DFT results

crystal  symmetry  case  functional  remark  result  expt.
sulfur (S)  P3121  -  PBE+D3(BJ)  -  electron effective mass 1.30 m_e  -
Nb2AsP  Pc  -  r2SCAN meta-GGA  -  volume 16.8 Å³/atom  -
CuCoMn2Sb2  R3m  neutral Co vacancy defect, 24-atom cell  GGA-PBE  -  density of states within about 0.4 eV of the Fermi level 0.390 states/eV per atom; spin polarisation near the Fermi level 35.23 %; net spin moment of the cell 32.97 μB; largest spin moment on one atom 3.826 μB  -
Ti2Zr  P-6m2  -  r2SCAN meta-GGA  -  lattice constant a 4.738 Å; lattice constant c 2.925 Å  -
Ga2PSb  P3m1  (11-20) surface, 4.1 Å film  GGA-PBE  -  calculated band gap 1.56 eV  -
GaAlIn3N2As3  Cm  (010) surface, 5.8 Å film  r2SCAN meta-GGA  -  ionization potential 5.17 eV  -
ZnTe  F-43m  (110) surface, 13.1 Å film  r2SCAN+D4  -  electron affinity 3.20 eV  ZnTe (F-43m): electron affinity = 3.53 eV
HfTaSe4  P2/m  -  PBE+D3(BJ)  -  lattice constant a 6.078 Å; lattice constant b 3.562 Å; lattice constant c 6.193 Å; density 8.364 g/cm³; mean distance to the nearest neighbour 2.613 Å; β of the conventional cell 90.11 °  -
Cd8Se5Te3  Cm  S-for-Se substitution (site 1 of 5), 1 in 10  BLYP  doubtful: it includes the strain energy of another functional's geometry  substitution energy 0.02 eV  -
Mo2W  Cmcm  (001) surface, 11.1 Å film  r2SCAN meta-GGA  -  density of states within about 0.2 eV of the Fermi level 0.664 states/eV per atom  -
TiGe2O6  C2/c  (001) surface, 5.2 Å film  GGA-PBEsol  -  electron affinity 4.72 eV  -
Al3CuNi  P3m1  (11-20) surface, 8.1 Å film  DFT-LDA  doubtful: it includes the strain energy of another functional's geometry  surface energy 1.64 J/m2  -
rock-salt nickel(II) oxide  -  -  GGA-PBEsol  -  volume 8.6 Å³/atom  volume = 9.12 Å³/atom (diffraction)
MoSTe  Cm  2D form, 1 layer  PBE0@PBE  -  electron affinity 3.28 eV  -
Fe4CoPt2Ni  Amm2  -  PET-OMat-S (machine-learned potential)  -  shear modulus (Hill average) 112.4 GPa; Young's modulus (Hill average) 299.4 GPa  -
GaInAsSb  R3m  (11-20) surface, 6.6 Å film  GGA-PBE  -  mean distance to the nearest neighbour 2.581 Å; distance between the film's outermost nuclei 4.926 Å; shortest distance between two atoms 2.461 Å  -
Ga3P2Sb  P3m1  Cd substituting for Ga (site 3 of 6), 16.7% Cd  r2SCAN meta-GGA  -  calculated gap between filled and empty levels 0.000 eV  -
Ni3Fe2  C2/m  (100) surface, 3.6 Å film  GGA-PBE  -  mean distance to the nearest neighbour 2.409 Å; distance between the film's outermost nuclei 2.539 Å; shortest distance between two atoms 2.395 Å  -
SnSSe  P3m1  -  MACE-MPA-0+D3(BJ) (machine-learned potential)  -  volume 24.0 Å³/atom  -
Zr2N  P42/mnm  (001) surface, 4.9 Å film  r2SCAN meta-GGA  -  work function 3.35 eV  -
SnCuMg  F-43m  (110) surface, 6.5 Å film  rev-vdW-DF2  doubtful  density of states within about 0.2 eV of the Fermi level 0.415 states/eV per atom  -
Al3GaTiZr3  Pm  -  MACE-MPA-0 (machine-learned potential)  -  bulk modulus 108 GPa  -
SnBaS2  -  (010) surface slab, about 12 Å thick, with Ca for the outermost Ba  GGA-PBEsol  -  ionization potential 4.38 eV  -
In2SeS  P-3m1  -  PBE0  -  calculated smallest direct gap 2.003 eV  -
Ge2AsP  Cm  -  PET-OMAD-S+D3(BJ) (machine-learned potential)  -  formation energy -0.01 eV/atom  -
Si3C  P-4m2  -  revTPSS  -  density of states within about 0.4 eV of the Fermi level 0.133 states/eV per atom  -
Zn2NCl  R3m  2D form, 2 layers  PBE+D3(BJ)  -  mean distance to the nearest neighbour 2.056 Å; height between the outermost atoms 10.01 Å; mean spacing of the layers 6.513 Å  -
Li2GeO3  Cmc21  (110) surface, 9.5 Å film  SevenNet-l3i5 (machine-learned potential)  -  surface energy 0.87 J/m2  -
CdZnCl4  C2/m  -  MACE-MPA-0+D3(BJ) (machine-learned potential)  without LO-TO splitting  highest zone-center phonon 248 cm-1  -
wurtzite indium phosphide  P63mc  Pb-for-In substitution, 1 in 18  SevenNet-l3i5 (machine-learned potential)  -  substitution energy 0.91 eV  -
ZnCdMg2O4  P3m1  -  GGA-PBE  -  calculated widest gap near the Fermi level 0.928 eV; calculated gap between filled and empty levels 0.928 eV  -
Cu2MnSn  Ama2  (100) surface, 4.3 Å film  GGA-PBE  not the ground state  magnetic moment 0.96 μB/atom  -